Simulation summary

Task: estimate the r²SCAN+rVV10 result for K3OBr [No. 221].
Answer: volume 27.3 Å³/atom

Task: estimate the r²SCAN+U result for jimboite (Mn3(BO3)2).
Answer: volume 10.5 Å³/atom
In the lab, it shows a volume of 10.35 Å³/atom (diffraction).

Q: What does r²SCAN+rVV10 give for a random alloy of MoS0.5Te1.5 [P63/mmc]?
A: The volume is 24.1 Å³/atom.

Q: What does r²SCAN+rVV10 give for BS2 [P21/c]?
A: The volume is 20.3 Å³/atom.

Task: estimate the r²SCAN result for a disordered solid solution of GdGa0.125Sc0.875O3 [No. 62].
Answer: volume 12.3 Å³/atom

Q: What does r²SCAN+rVV10 give for Ba5SiO4Br6 [No. 15]?
A: The volume is 26.7 Å³/atom.

Q: What does r²SCAN+U give for a disordered solid solution of V1.75Al0.25O3 [No. 15]?
A: The volume is 9.9 Å³/atom.

Q: What does r²SCAN give for Sc4CON2 [No. 139]?
A: The volume is 11.6 Å³/atom.